compound	space group	case	functional	remark	result	measured
monoclinic BaBiO3	C2/m	+1.5% biaxial strain in the (001) plane	DFT-r2SCAN	-	mean atomic volume 16.9 Å³/atom	unstrained BaBiO3 (C2/m): volume 16.51 Å³/atom (diffraction)
Zr4Rh4SbAs3	P-43m, cubic	-0.75% uniaxial strain along [001]	DFT-HSE06	-	mean atomic volume 18.9 Å³/atom	-
HgMnF6	C2/m, monoclinic	-	rev-vdW-DF2	-	enthalpy of formation -2.03 eV per atom	-
B20 RuGe	P213	-	MS2	-	computed band gap Eg 0.26 eV	band gap 0.15 eV (B20 cubic, ceramic, electrical resistivity)
CrCo2Ge	P4/mmm, tetragonal	+1.6% biaxial strain in the (110) plane	PET-OMat-S (machine-learned potential)	-	mean atomic volume 12.0 Å³/atom	-
PbHg2Te3	P-3m1	-	DFT-PBEsol	-	DOS near EF (about ±0.2 eV) 0.358 states/eV per atom; G_VRH 18.54 GPa; Hill-averaged Young's modulus 49.84 GPa; c11 76.42 GPa; c12 40.79 GPa; c13 43.50 GPa	-
Mn2MoN	R3m	-	DFT-r2SCAN	-	magnetization M 1.10 Bohr magnetons per atom	-
Ti2TaVN2	P4mm, tetragonal	-1.5% biaxial strain in the (100) plane	r2SCAN+rVV10	-	optical reflectance for 589 nm light 54.27 %; refractive index n (λ = 589 nm) 2.861; extinction coefficient at 589 nm 3.181; refractive index n (λ = 193 nm) 1.763; extinction coefficient at 193 nm 2.361	-
lithium hexafluorohafnate	P-31m, trigonal	at 6 GPa	DFT-PBEsol	without LO-TO splitting	highest-frequency Γ mode without LO–TO splitting 611 1/cm	-
L12 VPd3	-	-	MACE-MPA-0 (machine-learned potential)	-	polycrystalline longitudinal sound velocity 5.415 km s⁻¹; aggregate shear-wave velocity VS 3.009 km s⁻¹; Debye temperature (elastic) 404.9 K	VPd3 (I4/mmm): longitudinal speed of sound 5.14 km/s (by ultrasonic measurement, on a polycrystal), transverse speed of sound 2.664 km/s (polycrystal, ultrasonic)
Sc4Ru3Pd	I4/mmm, tetragonal	-	GAM	-	DOS near EF (about ±0.4 eV) 0.686 states/eV per atom	-
Pt7In	Fm-3m, cubic	-	DFT-HSE06	doubtful	DOS near EF (about ±0.2 eV) 0.847 states/eV per atom	-
CuAgGa2Se4	Fmm2, orthorhombic	-	PBEsol+D3(BJ)	doubtful: it includes the strain energy of another functional's geometry	ΔE vs. I-4 order 16.24 meV per atom	-
BeO	P42/mnm	+3% biaxial strain in the (100) plane	Tersoff (force field)	-	mean atomic volume 8.3 Å³/atom	unstrained BeO (P42/mnm): volume 6.97 Å³/atom (diffraction)
Ti5In4Ga	P4/mmm, tetragonal	+3% uniaxial strain along [110], other dimensions held	DFT-r2SCAN	-	mean nearest-neighbour (NN) spacing 2.923 Å; shortest Ti–X distance (X in the first shell) 2.768 Å; longest Ti–neighbour distance in the first coordination sphere 3.084 Å	-
NaNCO	R-3, rhombohedral	-	r2SCAN+D3(BJ)	-	enthalpy of formation -0.27 eV per atom	-
C6H5N3OS	P2_1, monoclinic	at 6 GPa	DFT (LDA)	doubtful	average electron effective mass 5.83 m0	-
TiZnIn	P63/mmc	-	MACE-MPA-0 (machine-learned potential)	-	enthalpy of formation -0.09 eV per atom	-
silver dicyanamide	Cmcm, orthorhombic	-	HSE06+BSE	-	exciton binding energy (lowest direct state) 0.680 eV; E_opt (first bright exciton) 3.727 eV; n_BSE(589 nm) 2.133	-
C2H6S2	P2_12_12_1, orthorhombic	+1.5% shear strain between [100] and [010]	HSE06+D3(BJ)	doubtful: the cell isn't fully relaxed	average electron effective mass 1.49 m0	-
MnNi2Bi	P4/mmm, tetragonal	-	PET-OMat-S (machine-learned potential)	-	mean atomic volume 15.1 Å³/atom	-
Sr2IrPt	R3m, rhombohedral	-	DFT-PBEsol	-	mean atomic volume 32.7 Å³/atom	-
Fe2CoNi9	P4/mmm, tetragonal	-	DFT (LDA)	-	enthalpy of formation -0.03 eV per atom	-
TiCuPt3Al	Amm2	-	DFT-r2SCAN	-	DOS near EF (about ±0.2 eV) 0.557 states/eV per atom	-